Computed values

When GeTe [No. 156] is calculated with optB86b-vdW, the lowest zone-center optical phonon frequency (negative if imaginary) is 153.5 1/cm.

When ordered RbBaAs0.5Sb0.5 [No. 99] is calculated with DFT (PBEsol) (remark: doubtful), the one-third of the trace of the high-frequency dielectric tensor is 6.870 and the directionally averaged long-wavelength refractive index is 2.621.

When Sr2Mg2PdPtSi4 [C222] is calculated with DFT-LDA, the computed Eg is 0.00 eV.

We ran r2SCAN meta-GGA on AgIn3P2Se2 [No. 115] and found that its directionally averaged hole effective mass (harmonic mean) is 0.171 m_e.

When BaSrCa2P2O [No. 107] (-1% uniaxial deformation along [001]) is calculated with HSE06 hybrid DFT, the computed direct gap Eg,dir is 1.469 eV, the strain energy is 0.672 meV atom⁻¹ and the applied uniaxial stress (σ > 0 for tension) is -0.891 GPa.

We ran r2SCAN meta-GGA on NbGe [No. 198] and found that its volume is 16.9 A^3/atom.

When Cs2SeF2Cl4 [No. 139] (+0.75% uniaxial deformation along [110]) is calculated with r2SCAN+SOC, the strain energy is 0.066 meV atom⁻¹ and the applied uniaxial stress (σ > 0 for tension) is 0.099 GPa.

When Zn2AlBiO6 [No. 146] is calculated with MACE-MPA-0 (machine-learned potential), the lowest zone-center optical phonon frequency (negative if imaginary) is 110.6 1/cm.

When YSc2AlO6 [No. 146] is calculated with DFT (PBEsol), the bulk elastic modulus is 147 GPa.

When B-type Sc2O3 (-0.75% uniaxial deformation along [001]) is calculated with HSE06 hybrid DFT, the computed Eg is 5.24 eV. Experimentally, unstrained Sc2O3 (cubic, Ia-3) has a band gap of 6.0 eV.

We ran DFT (PBEsol) on AlLa [No. 221] and found that its elastic constant C44 is 53.81 GPa, its Hill-averaged Poisson ratio is 0.252, its vL (polycrystal) is 4.341 km/s, its transverse sound velocity vt of the polycrystalline aggregate is 2.498 km/s and its θD from the mean sound velocity is 277.3 K.

When K2GeBr4 [No. 12] ((001) in-plane biaxial strain of +0.5%) is calculated with DFT (PBEsol), the lowest zone-center optical phonon frequency (negative if imaginary) is -26.73 1/cm, the one-third of the trace of the high-frequency dielectric tensor is 4.068 and the directionally averaged long-wavelength refractive index is 2.017.

When Mo2Cu [No. 139] is calculated with HSE06 hybrid DFT (remark: doubtful: it includes the strain energy of another functional's geometry), the formation energy per atom is 0.38 eV per atom.

We ran r2SCAN0 on SrV2O6 [No. 12] and found that its computed direct gap Eg,dir is 5.136 eV.

When HfNiAs [P63/mmc] is calculated with PET-OMat-S (machine-learned potential), the isotropic shear modulus μ (Hill approximation) is 71.09 GPa, the VRH Young's modulus is 185.8 GPa, the elastic constant C11 is 281.2 GPa, the elastic constant C12 is 165.4 GPa, the elastic constant C13 is 92.40 GPa and the elastic constant C33 is 214.6 GPa.

We ran r2SCAN meta-GGA on FeInF6 [R-3] (remark: not the ground state; doubtful) and found that its directionally averaged hole effective mass (harmonic mean) is 2.002 m_e.

When BaSrH3I [C2/m] is calculated with HSE06+BSE, the refractive index at λ = 589 nm from the Bethe–Salpeter equation is 2.334.

We ran PET-OMAD-S (machine-learned potential) on LaPdGa5 [P4/mmm] (remark: without LO-TO splitting) and found that its highest phonon wavenumber at q = 0 (without LO–TO splitting) is 209 1/cm.

When InAl4N2P3 [No. 160] is calculated with HSEsol, the volume is 16.9 A^3/atom.

When Zr3S2Te4 [No. 156] is calculated with rVV10, the lattice parameter a is 3.898 Å, the c-axis length is 19.55 Å, the crystal density is 5.474 g/cm³ and the avg. NN distance rNN is 2.782 Å.

We ran vdW-DF on ZrCu2Ni2Ga [Imm2] (+1% biaxial strain in the (001) plane, other dimensions held) and found that its D(E) averaged from about 0.2 eV below to about 0.2 eV above EF is 0.730 states/eV per atom.

When Rb2SeBr4 [I4/mmm] is calculated with SG4, the elastic constant C13 is 4.57 GPa, the elastic constant C33 is 15.51 GPa, the elastic constant C44 is 4.58 GPa, the Hill-averaged Poisson ratio is 0.244, the vL (polycrystal) is 2.062 km/s and the transverse sound velocity vt of the polycrystalline aggregate is 1.200 km/s.

When BaAgBiS3 [No. 11] is calculated with r2SCAN meta-GGA, the volume is 26.4 A^3/atom.

When Mg2Zn4SeS4Te [P3] is calculated with HSE06 hybrid DFT, the transverse sound velocity vt of the polycrystalline aggregate is 2.548 km/s and the θD from the mean sound velocity is 299.5 K.

When SrCu2O2 [No. 141] (-2% uniaxial deformation along [001]) is calculated with DFT (PBEsol), the computed Eg is 1.69 eV. In experiments on SrCu2O2 (I41/amd), the band gap is 3.2 eV (p-type).

We ran DFT (PBEsol) on cubic AlP (shear strain of +3% between the [110] and [001] directions) and found that its lowest zone-center optical phonon frequency (negative if imaginary) is 430.4 1/cm, its one-third of the trace of the high-frequency dielectric tensor is 8.338 and its directionally averaged long-wavelength refractive index is 2.888. Measurements on unstrained AlP (zinc-blende, F-43m) find an electronic permittivity of 7.5. Measurements on unstrained AlP (zincblende, F-43m) find a refractive index of 3 (300 K).

When GaCoF6 [No. 148] is calculated with DFT (PBEsol), the net magnetic moment μ is 0.50 Bohr magnetons per atom.

When CsRbAgSb [No. 11] is calculated with r2SCAN meta-GGA, the computed direct gap Eg,dir is 1.408 eV.

When Hg2SiGeP4 [I-4] is calculated with DFT (PBEsol), the θD from the mean sound velocity is 309.8 K.

When In6Sb3Te2Se [No. 12] is calculated with DFT-LDA, the D(E) averaged from about 0.4 eV below to about 0.4 eV above EF is 0.396 states/eV per atom.

When In5GaP6 [No. 157] is calculated with r2SCAN meta-GGA, the electron band mass is 0.09 m_e.

We ran DFT-LDA on NiB [P21/m] and found that its volume is 7.7 A^3/atom. Measurements on NiB (Cmcm) find a volume of 8.02 Å³/atom (diffraction).